Simulation summary

tetragonal La3Mg4Sr in P4/mmm; LDA; mean density of states in a window of roughly ±0.4 eV centred on EF 1.093 states/eV per atom
rhombohedral La5Sb8Sc3 in R-3m; r²SCAN; formation energy -1.33 eV per atom
rhombohedral AuTe2V in R-3m, external pressure of 15 GPa; WC; calculated electronic band gap 0.00 eV
tetragonal MnNi4 in I4/m; HSE (remark: doubtful: it includes the strain energy of another functional's geometry); formation energy -0.13 eV per atom
monoclinic C6H6S6 in P2_1/c, external pressure of 4.5 GPa; rVV10; electron band mass 1.32 m0
rhombohedral HfS6SnTi in R-3; rev-vdW-DF2; calculated direct band gap 0.662 eV
tetragonal LiNaRaS4Sn in I-4; M06-2X; calculated electronic band gap 5.89 eV
scheelite-type calcium molybdate in I4_1/a, +1.6% biaxial strain in (100), no Poisson relaxation; r²SCAN; reciprocal of the direction-averaged inverse hole effective mass 2.232 m0; strain energy 3.206 meV per atom; half-trace of the in-plane stress tensor (compression negative) 2.842 GPa
monoclinic Al2CoCu2Ir in C2/m; rMS-RPBEl (remark: doubtful: it includes the strain energy of another functional's geometry); formation energy -0.26 eV per atom
rhombohedral I6LiOs in R-3m, external pressure of 1 GPa; r²SCAN; volume per atom 41.9 Å^3/atom
rhombohedral Hg3MgS4 in R3m, under biaxial strain of +1.5% in the (11-20) plane; GAM; strain energy 2.703 meV per atom; half-trace of the in-plane stress tensor (compression negative) 1.173 GPa
K2Mg2SbBi in P21/m; optPBE-vdW (remark: doubtful: it includes the strain energy of another functional's geometry); E − E(P4mm ordering) -0.316 meV per atom
monoclinic AlCr8 in C2/m; GGA-PBEsol (remark: doubtful: it relaxed to a cell whose proportions differ from the given one's by over 8%); volume per atom 11.5 Å^3/atom
tetragonal NbSn4Ta in I422; SevenNet-l3i5 (machine-learned potential); formation energy -0.06 eV per atom
V3O4Se2 in P3m1; r2SCAN+D3(BJ); net magnetization 0.33 Bohr magnetons per atom
Pd4Mg3Al in Im-3m; r²SCAN; unit-cell parameter a 6.239 Å; calculated density 7.188 g cm⁻³; average distance from each atom to its closest neighbor 2.701 Å
hexagonal AlCu2Ti in P6_3/mmc, under biaxial strain of -1.5% in the (0001) plane; r2SCAN-L; volume per atom 13.7 Å^3/atom; vs experiment: unstrained AlCu2Ti (Fm-3m): volume = 13.66 Å³/atom (diffraction)
TaPt2 in Fd-3m; EAM (force field); G_Hill 43.30 GPa; modulus of elasticity (Hill average) 120.7 GPa; C11 235.3 GPa; C12 164.7 GPa; C44 49.64 GPa; Poisson's ratio νH in the Hill approximation 0.393
tetragonal AgCMnSc2 in P4/mmm; r²SCAN (remark: not the ground state); net magnetization 0.61 Bohr magnetons per atom
rhombohedral As3GaIn3N in R3m, external pressure of 8 GPa; SCAN+rVV10; calculated electronic band gap 0.00 eV
monoclinic Cr2GaNaO8 in C2/m; r²SCAN; formation energy -1.87 eV per atom
Be2Pb2SSe3 in P3m1; MACE-MPA-0 (machine-learned potential) (remark: without LO-TO splitting); highest phonon wavenumber at q = 0 (without LO–TO splitting) 483 cm⁻¹
orthorhombic Cd2Cu4HfS8Sn in Amm2; r²SCAN; volume per atom 21.1 Å^3/atom
tetragonal C4Cu2KNa in P4/mmm; r²SCAN; volume per atom 20.1 Å^3/atom